Calculated properties

When CoTe [P6<sub>3</sub>/mmc] is calculated with the RPA on formation and cohesion (on r²SCAN's orbitals), the E<sub>coh</sub> (RPA) is 3.19 eV/atom.

When GdNi<sub>4</sub>Si [Cmmm] is calculated with r²SCAN (remark: the magnetic order is undecided), the maximum local magnetic moment is 7.02 μ_B, the net magnetization is 1.03 T, the abs((N_↑ − N_↓)/(N_↑ + N_↓)) at E<sub>F</sub> is 4 % and the energy change from FM to the most stable non-FM ordering is 1 meV per magnetic atom. Measurements on it find a saturation moment per atom of 1.2 μB (powder, 5 K, magnetisation in 50 kOe).

When MnTi<sub>2</sub>O<sub>5</sub> [Cmcm] is calculated with HSE06, the magnetization M is 0.0 μB/atom.

We ran r²SCAN on Pr<sub>2</sub>IrB<sub>10</sub> [Pbam] and found that its crystallographic density D<sub>x</sub> is 6.92 g/cc, its energy relative to competing phases is -26 meV per atom and its total DOS at the Fermi energy is 0.14 per eV per atom.

We ran diffusion Monte Carlo on cohesion (with LDA's fixed nodes, against r²SCAN+rVV10) on Sr<sub>2</sub>Ca<sub>2</sub>P<sub>2</sub>O [I4/mmm] and found that its diffusion Monte Carlo correction to the cohesive energy is -0.35 eV/atom.

We ran r²SCAN on MgMo<sub>3</sub>S<sub>4</sub>(010) [P1] (remark: may be polar) and found that its surface energy γ is 0.6 J m⁻².

We ran r²SCAN on Hf2CoCuGe2 [Pmc21] and found that its volume per atom is 15 A^3/atom.

When Fe<sub>3</sub>Co(101) [P4/mmm] is calculated with r²SCAN, the surface energy γ is 2.8 J m⁻².